DFT results

hybrid DFT (HSE06) run on monoclinic SnGeSeTe (Cc), Sn-site Tl, 1 in every 8 substituted finished: calculated gap between filled and empty levels = 0.000 eV
DFT (PBEsol) run on In3Ga4As7 (R3), neutral In vacancy, 28-atom cell finished: calculated gap between filled and empty levels = 0.000 eV
DFT (PBEsol) run on monoclinic ScInGaN3 (Cm), neutral native Ga interstitial, 36-atom supercell, elemental reference states finished: defect formation energy = 4.16 eV
hybrid DFT (HSE06) run on trigonal Al2WO6 (P-31m), (11-20) slab, 9.5-Å-thick slab finished: electron affinity = 4.53 eV
HSE06+D3(BJ) run on rhombohedral GeP (R3m), atomically thin sheet, 3-layer finished: calculated band gap = 0.96 eV [measured: bulk GeP (C2/m): band gap = 0.9 eV]
DFT (r2SCAN) run on Fe3CoNi, (11-20) film, about 7 Å thick (remark: not the ground state) finished: net moment = 2.26 μB per atom
DFT (r2SCAN) run on orthorhombic Pb3O4 (Pbam), Pb-site Tl (site 1 of 2), doped with 8.33% thallium finished: lattice constant c = 3.470 Å, mean distance from the doped site to its 6 nearest neighbours = 2.291 Å, change in volume per atom = -0.916 %
PET-OMat-S (machine-learned potential) run on Ta2W3Mo2 (C2/m) finished: shear modulus (Hill average) = 98.35 GPa, Young's modulus (Hill average) = 261.2 GPa, Poisson's ratio (Hill average) = 0.328